We ran LDA on Co2NiSi6 (cobalt nickel silicide) in I4/mmm and found that its density of states within about 0.2 eV of the Fermi energy is 0.236 states/eV per atom.
We ran PBEsol on Fe4Co intermetallic in C2/m and found that its spin polarization around the Fermi energy is 12.44 % and its largest atomic spin magnetic moment is 2.397 Bohr magnetons.
We ran PBE on a (11-20) slab of TaWN2 (tantalum tungsten nitride) in P3m1 (slab thickness = 6.1 Å) (remark: doubtful: it includes the strain energy of another functional's geometry) and found that its specific surface energy is 1.24 J m⁻².
When a (100) slab of CoAl6 intermetallic in C2/m (slab thickness = 8.6 Å) is calculated with PBE, the specific surface energy is 0.88 J m⁻².
We ran r2SCAN on v_Se[0] in CdMnSSe in R3m (32-atom host supercell, chemical potentials taken from the elemental phases) (remark: doubtful: it includes the strain energy of another functional's geometry) and found that its formation enthalpy is 2.61 eV.
We ran PBEsol on Ti2CN in P4/mmm and found that its density of states within about 0.2 eV of the Fermi energy is 0.308 states/eV per atom and its average Fermi velocity is 6.089 10⁵ m/s.
When Ru9Hg3BC2 in P-3m1 is calculated with MS2, the magnetic moment is 0.37 Bohr magnetons per atom.
We ran LDA on an ultrathin sheet of orthorhombic germanium(II) selenide (4-layer-thick film) and found that its electron affinity χ is 3.94 eV. As measured, GeSe (Pnma) has an electron affinity of 4.27 eV (ionisation energy less the band gap).